DFT results

r2SCAN+rVV10 shifted to the HSE06 gap gives Cs2NiMoSe4 (space group Fddd) a real part of the refractive index for E ∥ a at 589 nm of 3.82, a refractive index n_b at 589 nm of 1.74 and a RI at 589 nm (along c) of 2.06.
r2SCAN shifted to the HSE06 gap gives BaBiO2Cl (space group Cmcm) a real part of the refractive index for E ∥ a at 589 nm of 2.03, a refractive index n_b at 589 nm of 1.96 and a RI at 589 nm (along c) of 2.08.
r2SCAN shifted to the HSE06 gap gives orthorhombic O16TbV4Y3 (space group C222, no. 21) a real part of the refractive index for E ∥ a at 589 nm of 2.20, a refractive index n_b at 589 nm of 2.01 and a RI at 589 nm (along c) of 2.01.
r2SCAN shifted to the HSE06 gap predicts that orthorhombic MgO4SnZn (space group Imma, no. 74) has a real part of the refractive index for E ∥ a at 589 nm of 1.86, a refractive index n_b at 589 nm of 1.89 and a RI at 589 nm (along c) of 1.90.
r2SCAN+U shifted to the HSE06 gap gives orthorhombic FeKLuO3 (space group Cmcm, no. 63) a real part of the refractive index for E ∥ a at 589 nm of 1.92, a refractive index n_b at 589 nm of 1.86 and a RI at 589 nm (along c) of 1.94.
r2SCAN+rVV10 shifted to the HSE06 gap gives monoclinic BaSnTe2 (space group P2_1/c, no. 14) a refractive index n_b at 589 nm of 3.98, a refractive index n at 589 nm for polarisation normal to (100) of 4.02 and a RI at 589 nm (along c) of 5.86.
r2SCAN shifted to the HSE06 gap gives Ag6SeSF2 (space group P1) a n(589 nm) at 50° from the b axis of 2.97, a RI at 589 nm (vibration direction 30° from a) of 2.99 and a n(589 nm) at 53° from the b axis of 3.33.
r2SCAN shifted to the HSE06 gap gives trigonal Cs2O7Pb2Si2 (space group P-3m1, no. 164) a refractive index perpendicular to the c axis at 589 nm of 1.92 and a RI at 589 nm (along c) of 1.85.
r2SCAN shifted to the HSE06 gap predicts that trigonal B2La3LiO8 (space group P-3m1, no. 164) has a refractive index perpendicular to the c axis at 589 nm of 2.01 and a RI at 589 nm (along c) of 2.08.
r2SCAN+rVV10 shifted to the HSE06 gap predicts that triclinic C20H16N2O8 (space group P-1, no. 2) has a RI at 589 nm (49° from the c axis) of 1.66, a RI at 589 nm (vibration direction 47° from a) of 1.98 and a n(589 nm) at 32° from the b axis of 2.25.
r2SCAN+rVV10 shifted to the HSE06 gap predicts that monoclinic NpRb2S6Tl3 (space group C2/m, no. 12) has a refractive index n_b at 589 nm of 2.95, a RI at 589 nm (vibration direction 12° from a) of 3.08 and a RI at 589 nm (32° from the c axis) of 3.70.
r2SCAN shifted to the HSE06 gap gives triclinic CrSe2Sn (space group P1, no. 1) a n(589 nm) at 17° from the b axis of 3.98, a RI at 589 nm (28° from the c axis) of 4.02 and a RI at 589 nm (vibration direction 9° from a) of 4.12.
r2SCAN shifted to the HSE06 gap predicts that monoclinic dibarium trisilicate (space group P2_1, no. 4) has a refractive index n_b at 589 nm of 1.63, an index of refraction at 589 nm approximately perpendicular to the bc-plane of 1.63 and a RI at 589 nm (4° from the c axis) of 1.65. Experimentally, Ba2Si3O8 (P21/c) has a refractive index of 1.641 (powder, at 656 nm, greatest principal value, immersion).
r2SCAN+U+rVV10 shifted to the HSE06 gap gives V6O5F19 (space group P1) a n(589 nm) at 45° from the b axis of 1.84, a refractive index n for 589 nm light polarised normal to (001) of 1.90 and a RI at 589 nm (vibration direction 44° from a) of 1.93.
r2SCAN shifted to the HSE06 gap predicts that orthorhombic CuNaS3U (space group Cmcm, no. 63) has a real part of the refractive index for E ∥ a at 589 nm of 2.74, a refractive index n_b at 589 nm of 2.28 and a RI at 589 nm (along c) of 2.80.
r2SCAN shifted to the HSE06 gap predicts that trigonal AmFr3O6Sb2 (space group P-3m1, no. 164) has a refractive index perpendicular to the c axis at 589 nm of 1.95 and a RI at 589 nm (along c) of 1.85.